PtCaO₂ in R3̄m, rhombohedral; r²SCAN; average DOS within approximately ±0.2 eV of the Fermi level 1.563 states/eV per atom; Fermi-surface average of v_F 1.757 10⁵ m/s
calcite-type indium borate, -4.5% (101̄0) biaxial strain, out-of-plane dimension fixed; HSE06@PBE; calculated bandgap 5.44 eV [measured: unstrained InBO3 (R-3c): band gap = 5.4 eV (powder)]
BiSbSeTe₂, 2D form, +3.2% in-plane uniaxial strain perpendicular to the shortest lattice vector; GGA-PBE; average nearest-neighbor distance 3.043 angstrom; thickness t measured between outermost atomic centres 7.099 angstrom; min. Bi–1NN distance 3.063 angstrom; d_max from Bi to its first coordination shell 3.139 angstrom; in-plane transverse strain -0.627 %
CuInAl in Amm2, +1.5% uniaxial strain along [100]; GGA-PBE; V/N 17.7 Å^3/atom
TaMo in Cmmm, +1.2% shear strain between [100] and [010]; PET-MAD-S 1.6 (machine-learned potential); energy difference ΔE with respect to the unstrained lattice 0.342 meV atom⁻¹; shear component of the stress tensor 0.592 GPa
Sb2Te3, sheet, +1% biaxial strain in its plane; GGA-PBE; ionization potential 5.08 eV
ordered WS₀.₂₅Se₁.₇₅ in P3m1, trigonal; GFN1-xTB (tight binding); average electron effective mass 0.70 m_e
Ni₂H in R3̄m, rhombohedral, -0.5% [0001] uniaxial strain; GGA-PBE; V/N 7.9 Å^3/atom
ordered HfW₀.₅Mo₀.₅Si₄ in Cmm2, orthorhombic; r²SCAN; average DOS within approximately ±0.4 eV of the Fermi level 0.346 states/eV per atom
Ti₃Hf₂C₂N₃ in I4/mmm, tetragonal, +0.8% equibiaxial strain in (001); LAK; V/N 11.2 Å^3/atom
B₆PSb₅ in P3m1, trigonal; PET-OMat-S (machine-learned potential); enthalpy of formation 0.33 eV atom⁻¹
barium stannate in I4/m, tetragonal; r²SCAN; average electron effective mass 0.39 m_e [measured: BaSnO3 (phase not stated): electron mass = 0.19 m_e (film, La-doped, extrapolated to conduction band minimum, IR spectroscopy and ellipsometry)]
TaNb₂N₃ in Immm, orthorhombic; GGA-PBE; enthalpy of formation -0.96 eV atom⁻¹
Hf₂Ge in I4/mcm, tetragonal, +1% equibiaxial strain in (001); MACE-MPA-0 (machine-learned potential); energy difference ΔE with respect to the unstrained lattice 3.316 meV atom⁻¹; average in-plane stress (σ_xx + σ_yy)/2 (tensile > 0) 2.704 GPa
nickel selenide, 2D form, under an in-plane biaxial strain of +4%; DFT-LDA; average DOS within approximately ±0.2 eV of the Fermi level 1.748 states/eV per atom; energy difference ΔE with respect to the unstrained lattice 7.083 meV atom⁻¹; average in-plane stress (tensile positive) 0.427 N/m
Hf₃MoC₄ in R3̄m, rhombohedral, +2.25% equibiaxial strain in (0001); GGA-PBEsol; V/N 12.0 Å^3/atom
AgAl₇ in R3̄m, rhombohedral; PET-OMat-S (machine-learned potential); V/N 16.6 Å^3/atom
WSe3 in P6/mmm; r²SCAN; V/N 32.2 Å^3/atom
L12 Ni₃Pt; GGA-PBE; magnetic moment per atom 0.64 μ_B/atom [measured: saturation moment per atom = 0.415 μB (Cu3Au type, 0 K, ordered state)]
ordered Ba₀.₅Sr₀.₅ZrO₃ in I4/mmm, tetragonal; GGA-PBEsol; V/N 14.4 Å^3/atom
Al₇PAs₆ in Imm2, orthorhombic, +1% equibiaxial strain in (001); r²SCAN (remark: doubtful: it includes the strain energy of another functional's geometry); energy difference ΔE with respect to the unstrained lattice 4.564 meV atom⁻¹
GaAl2P3 in P3m1; GFN1-xTB (tight binding); C44 32.64 GPa; isotropic Poisson ratio (VRH) 0.267; calculated Vickers hardness (empirical relation) 5.571 GPa; longitudinal sound speed in the polycrystalline material 6.487 km/s; v_t (polycrystal) 3.660 km/s; Debye temperature from elastic wave velocities 434.1 K
BaMnSb₂ in I4/mmm, tetragonal, -1.5% [110] uniaxial strain; MACE-MPA-0 (machine-learned potential); energy difference ΔE with respect to the unstrained lattice 1.179 meV atom⁻¹; uniaxial stress σ (positive in tension) -0.833 GPa
RuOs in Cmmm; WC; magnetic moment per atom 0.48 μ_B/atom
Fe2Co3Pt3 in Fmmm; EAM (force field); bulk modulus 200 GPa
Ta in Im-3m, at 2 GPa; r²SCAN; average DOS within approximately ±0.2 eV of the Fermi level 1.250 states/eV per atom; Fermi-surface average of v_F 6.202 10⁵ m/s
ordered Sc₀.₂₅Al₀.₇₅N in C2/m, monoclinic; GGA-PBEsol; mass density 3.553 g/cm^3; average nearest-neighbor distance 1.932 angstrom; lattice constant a 10.33 angstrom; b-axis lattice constant 3.377 angstrom; unit cell dimension c 10.35 angstrom; conventional unit-cell parameter β 109.7 deg
ordered Mg₀.₅Zn₀.₅SnO₃ in R3, rhombohedral; HSE06@PBE; calculated bandgap 3.76 eV
barium orthotitanate in I4/mmm, tetragonal, at the lattice parameters of Ba₂HfO₄; optB88-vdW; C33 110.0 GPa; C44 52.93 GPa
RhCo₃Pt in R3m, rhombohedral, +1.6% equibiaxial strain in (0001); DFT-LDA; calculated bandgap 0.00 eV
GaB₅N₄P₂ in Amm2, orthorhombic, at a pressure of 0.5 GPa; DFT-LDA; calculated bandgap 0.20 eV
zinc tetraphosphide in P4₁2₁2, tetragonal; PET-OMat-S (machine-learned potential); V/N 18.6 Å^3/atom